Within HSEsol, CrC6O6 [Pnma] is found to have a unit-cell parameter a of 12.322 Å, a cell length b of 11.382 Å and a c lattice constant of 6.572 Å. When CrC6O6 (Pnma) is measured, a = 11.474, b = 10.894, c = 6.189 Å (11 K, diffraction, on the paper's own axes). Within r2SCAN+rVV10, SrBi2Nb2O9 [Cmc21] is found to have a unit-cell parameter a of 24.743 Å, a cell length b of 5.546 Å and a c lattice constant of 5.546 Å. As measured, it has a = 25, b = 5.506, c = 5.506 Å (diffraction, on the paper's own axes). CaPtO3 [Cmcm] was studied in rev-vdW-DF2, where its isotropic modulus of rigidity equals 74.6 GPa, its isotropic Young's modulus equals 193 GPa, its Poisson coefficient ν in the isotropic approximation equals 0.297, its C11 equals 345 GPa, its C12 equals 95.4 GPa and its C13 equals 65.2 GPa. C15 Cr2Nb [Fd-3m, No. 227] was studied in MACE-MPA-0 (a learned potential that was trained on PBE), at its own relaxed structure and not DFT's, where its formation energy equals -0.04 eV atom⁻¹. Measurements on it find a formation enthalpy of -5 kcal/mol (298 K). alpha-F3Ga was studied in r2SCAN+D3, where its unit-cell parameter a equals 4.891 Å and its c lattice constant equals 13.105 Å. Measurements on F3Ga (R-3c) find a = 5, c = 12.97 Å (VF3 type). rock salt HfN [Fm-3m, No. 225] was studied in AM05, where its isotropic modulus of rigidity equals 167 GPa, its isotropic Young's modulus equals 421 GPa, its Poisson coefficient ν in the isotropic approximation equals 0.261, its C11 equals 648 GPa, its C12 equals 116 GPa and its C13 equals 116 GPa. Experiment gives it a shear modulus of 202 GPa (cubic), a Young's modulus of 530 GPa (fcc), a Poisson's ratio of 0.25 (cubic), a C11 of 679 GPa (295 K, neutron scattering) and a C12 of 119 GPa (rock salt). Within AM05, Be3Mn4O12SSi3 [P-43n, No. 218] is found to have a computed lowest direct bandgap of 2.49 eV. Ba3V4O13 [C2/c] was studied in r²SCAN, where its clamped-ion dielectric permittivity ε(∞) equals 3.32. NaP2S6Yb [P-1, No. 2] was studied in BEEF-vdW, where its average volume per atom equals 23.7 A^3/atom. Heusler GaMn2V [Fm-3m, No. 225] was studied in r²SCAN, where its formation energy equals -0.31 eV atom⁻¹. Within revPBE, A15 SiV3 [Pm-3n, No. 223] is found to have an isotropic modulus of rigidity of 51.0 GPa, an isotropic Young's modulus of 140 GPa, a Poisson coefficient ν in the isotropic approximation of 0.376, a C11 of 236 GPa, a C12 of 165 GPa and a C13 of 165 GPa. When it is measured, the Young's modulus is 213 GPa (ultrasonic), the Poisson's ratio is 0.298, the C11 is 233.6 GPa (single crystal, 77 K, ultrasonic) and the C12 is 151 GPa (single crystal, 77 K, ultrasonic). Within mTASK, trigonal Bi2Br9Cs3 (cell and ions relaxed in r2SCAN+rVV10) is found to have a computed band gap Eg of 3.64 eV. In the lab, it shows an optical gap of 2.6 eV (trigonal layered perovskite derivative, powder, UV-vis diffuse reflectance). perovskite F3KNi [Pm-3m, No. 221] was studied in MS2 (remark: in its own antiferromagnetic order), where its net magnetic moment μ equals 0.00 μ_B/atom. Cl3Er [C2/m, No. 12] was studied in optB88-vdW, where its formation energy equals -2.55 eV atom⁻¹. Measurements on it find a formation enthalpy of -959.5 kJ/mol. Within r2SCAN+D4, NaCl-type CaSe is found to have a formation energy of -2.32 eV atom⁻¹. In the lab, it shows a formation enthalpy of -88 kcal/mol (298 K). Within LAK, hexagonal Si2V is found to have an average volume per atom of 12.6 A^3/atom. When it is measured, the volume is 12.82 Å³/atom (diffraction).